PBE run on AuCu3OS (R3m) (remark: doubtful) finished: mean atomic volume = 17.6 Å³ per atom
PBEsol run on TiWN2 (P-3m1), at p = 15 GPa finished: DOS within ~0.2 eV of E_F = 0.200 states/eV per atom
LDA run on CoIrCuAl (I-4m2) (remark: doubtful: it includes the strain energy of another functional's geometry) finished: E_form = -0.21 eV per atom
PBEsol run on SrCaGa2H2F8 (I4/mmm), -2% biaxial strain in the (100) plane (remark: doubtful) finished: CBM effective mass = 0.91 m_0
PBE+U run on TiRuO3 (Cc) finished: mean atomic volume = 10.6 Å³ per atom
MACE-MPA-0 (machine-learned potential) run on H3Cu2O3Cl (R-3m), +1.6% biaxial strain parallel to (10-10) finished: strain energy = 1.140 meV per atom, average of the two in-plane principal stresses (tension taken as positive) = 1.075 GPa
PBE+D3(BJ) run on AlBNAs (P-6m2), on the lattice of AlBNP (remark: without LO-TO splitting) finished: maximum zone-center phonon frequency (no LO-TO splitting) = 1062 cm^-1
PET-OMat-S (machine-learned potential) run on GeS (P-6m2) finished: mean atomic volume = 20.5 Å³ per atom; vs experimental value: GeS (Pnma): volume 20.48 Å³/atom (diffraction)
CHGNet 0.3.0 (machine-learned potential) run on MgCaO2 (R-3m), +2% biaxial strain parallel to (11-20) finished: mean atomic volume = 12.1 Å³ per atom
SCAN run on YIn2AlO6 (R3), uniaxially strained by +1.6% along [0001] finished: mean atomic volume = 12.1 Å³ per atom
revPBE run on AgSn (P4/mmm) finished: calculated E_gap = 0.00 eV
LDA run on CdSnSe2 (P-6m2) finished: mean atomic volume = 31.6 Å³ per atom